ceria (CeO2), pressure: 10 GPa | DFT (LDA) (remark: doubtful) | conduction-band effective mass: 3.00 m_0
RuIrPtCu (space group P3m1) | PET-MAD-S 1.6 (machine-learned potential) | elastic tensor component C44: 70.16 GPa | Poisson's ratio from the Hill-averaged bulk and shear moduli: 0.305 | polycrystalline longitudinal sound velocity: 4.780 km s⁻¹ | speed of sound (shear waves, polycrystal): 2.530 km s⁻¹ | elastic Debye temperature θD: 350.6 K
Ca2ZnAs2 (space group I4/mmm) | PBEsol+D3 | lowest zone-center optical phonon frequency (negative if imaginary): 20.63 cm⁻¹
CuTaW2 (space group P4mm) | optB88-vdW | E_f: 0.15 eV/atom
rock-salt LiF | DFT-PBEsol | conduction-band effective mass: 0.88 m_0
L12 NbIr3, fixed HfIr3 cell | DFT (LDA) | density of states N(E) averaged over approximately EF ± 0.2 eV: 0.412 states/eV per atom | mean magnitude of the group velocity on the Fermi surface: 5.939 10⁵ m/s
ScAl2GaN4 (space group R-3m) | DFT-PBEsol (remark: without LO-TO splitting) | maximum zone-center phonon frequency (no LO-TO splitting): 758 cm⁻¹
AgIr3 (space group Pm-3m) | DFT-PBEsol | density of states N(E) averaged over approximately EF ± 0.4 eV: 1.429 states/eV per atom | Voigt–Reuss–Hill shear modulus: 117.6 GPa | E_VRH: 312.0 GPa | maximum zone-centre vibrational frequency of the computational cell: 216.6 cm⁻¹ | ΔH_mix from the Fm-3m end members Ir and Ag: 475.1 meV per atom | Poisson's ratio from the Hill-averaged bulk and shear moduli: 0.327
rock-salt SrO (space group Fm-3m) | DFT (LDA) (remark: without LO-TO splitting) | maximum zone-center phonon frequency (no LO-TO splitting): 218 cm⁻¹ [expt.: highest zone-centre phonon = 227 cm⁻¹ (infrared dielectric response)]
CuPt-ordered InAlP2 | DFT-PBEsol | bulk modulus B: 76 GPa
cubic BaF2 | B3LYP | theoretical min. direct gap: 9.210 eV [expt.: smallest direct gap = 11.0 eV (far-UV reflectance)]
AgAlS2 (space group P3m1), +1.5% uniaxial strain along [0001] | HSE06@PBE | theoretical band gap Eg: 2.76 eV [expt.: unstrained AgAlS2 (I-42d): band gap = 3.13 eV (single crystal, room-temperature gap)]
NiCu2Zn (space group P4/mmm) | DFT-PBEsol | average volume per atom: 11.4 A^3/atom [expt.: volume = 12.01 Å³/atom (diffraction)]
HfMoN (space group P3m1) | DFT-PBEsol | a: 3.128 Å | c-axis lattice parameter: 4.763 Å | mass density: 11.87 g/cm^3 | nearest-neighbor distance averaged over all atoms: 2.144 Å
cubic BN, ε_biax = +2% in the (111) plane | PBEsol on HSE06 bands+SOC | direction-averaged μe at 300 K: 822.0 cm2/V·s | electron mobility μn (avg. in strained plane, T = 300 K): 783.9 cm2/V·s | electron mobility μe normal to the strain plane at 300 K: 898.1 cm2/V·s | directionally averaged hole mobility at 300 K: 340.0 cm2/V·s | 300 K average hole mobility in the plane of the applied strain: 176.9 cm2/V·s | mobility of holes along the normal to the strained plane at T = 300 K: 666.1 cm2/V·s [expt.: BN (cubic, F-43m): hole mobility = 500 cm²/(V s) (300 K, p-type, acceptor concentration 5e18 cm-3); unstrained BN (cubic, F-43m): electron mobility = 200 cm²/(V s) (300 K)]
cubic GaP, pressure: 1 GPa | revPBE | average volume per atom: 21.4 A^3/atom [expt.: GaP (F-43m) at ambient pressure: volume = 20.24 Å³/atom (diffraction)]